DFT results

When a Na atom occupying a Sr lattice site in SrCuSeF (P4/nmm) (12.5% Na substitution) is calculated with DFT-r2SCAN, the cell parameter a is 4.032 Å, the unit-cell edge length c is 8.911 Å, the mean distance between the dopant and its 4 nearest neighbours is 2.332 Å and the lattice volume change on a per-atom basis is -0.126 %.
When K2NaP (Cmcm) is calculated with DFT-PBEsol, the cell parameter a is 5.189 Å, the unit-cell parameter b is 8.983 Å, the unit-cell edge length c is 10.23 Å, the D_calc is 1.841 g/cm^3, the mean nearest-neighbour distance is 3.182 Å and the mean Na–neighbor distance (3 nearest neighbors) is 2.995 Å.
We ran DFT-r2SCAN on a Ga atom occupying a Si lattice site (next to 8 Mo and 2 Si) in Mo5Si3 (pentamolybdenum trisilicide) (C2/c) (1 of 12 replaced) and found that its cell parameter a is 10.84 Å, its unit-cell parameter b is 9.665 Å, its unit-cell edge length c is 4.897 Å, its mean distance between the dopant and its 10 nearest neighbours is 2.600 Å and its lattice volume change on a per-atom basis is 0.562 %.
We ran DFT-HSE06 on Zn23CdS4Se20 (R3) and found that its cell parameter a is 13.88 Å and its unit-cell edge length c is 19.70 Å.
We ran DFT-r2SCAN on MgCd2Se2Te (P3m1) and found that its cell parameter a is 4.399 Å and its unit-cell edge length c is 10.76 Å.
When Be substituting for Cr (12-fold site) in Cr (Pm-3n) (1 in 32) is calculated with DFT-r2SCAN, the cell parameter a is 4.494 Å, the mean distance between the dopant and its 12 nearest neighbours is 2.480 Å and the lattice volume change on a per-atom basis is -0.996 %.
We ran DFT-r2SCAN on a Zn atom occupying an Au lattice site (next to 10 Mg) in Mg5Au3 (I4/mcm) (8.33% Zn substitution) and found that its cell parameter a is 10.57 Å, its unit-cell edge length c is 5.381 Å, its mean distance between the dopant and its 10 nearest neighbours is 2.955 Å and its lattice volume change on a per-atom basis is 0.277 %.
We ran DFT-PBEsol on an Ag atom occupying a Cu lattice site in Rb2CuCl2Br2 (P21/c) (1 of 4 replaced) (remark: doubtful: the run may have ended in a false, metastable or unconverged electronic or spin state) and found that its cell parameter a is 8.926 Å, its unit-cell parameter b is 7.033 Å, its unit-cell edge length c is 7.032 Å, its mean distance between the dopant and its 6 nearest neighbours is 2.609 Å and its lattice volume change on a per-atom basis is 2.310 %.
When antiperovskite La3InN (Pm-3m) is calculated with DFT-PBEsol, the cell parameter a is 5.064 Å, the D_calc is 6.975 g/cm^3, the mean nearest-neighbour distance is 2.742 Å and the mean N–neighbor distance (6 nearest neighbors) is 2.532 Å. In experiments on it, a = 5.102 Å (single crystal, single-crystal diffraction) and the density is 6.821 g/cm³ (cubic, calculated from X-ray lattice parameter).
We ran DFT-PBEsol on a Cd atom occupying a Ga lattice site (site 1 of 3) in Mg2PdGa8 (Cmmm) (1 of 24 replaced) and found that its cell parameter a is 5.934 Å, its unit-cell parameter b is 5.952 Å, its unit-cell edge length c is 11.04 Å, its mean distance between the dopant and its 12 nearest neighbours is 3.005 Å and its lattice volume change on a per-atom basis is 0.779 %.
We ran DFT-r2SCAN on MnAu4Zn3 (P4/mmm) (remark: not the ground state) and found that its cell parameter a is 3.165 Å, its unit-cell edge length c is 12.68 Å, its D_calc is 13.58 g/cm^3, its mean nearest-neighbour distance is 2.733 Å and its mean Mn–neighbor distance (8 nearest neighbors) is 2.779 Å.
When Y substituting for Gd (3-fold site) in Gd3CI3 (P21/m) (1 in 12) is calculated with DFT-PBEsol, the cell parameter a is 8.567 Å, the unit-cell parameter b is 3.877 Å, the unit-cell edge length c is 11.62 Å, the mean distance between the dopant and its 3 nearest neighbours is 2.564 Å and the lattice volume change on a per-atom basis is -0.176 %.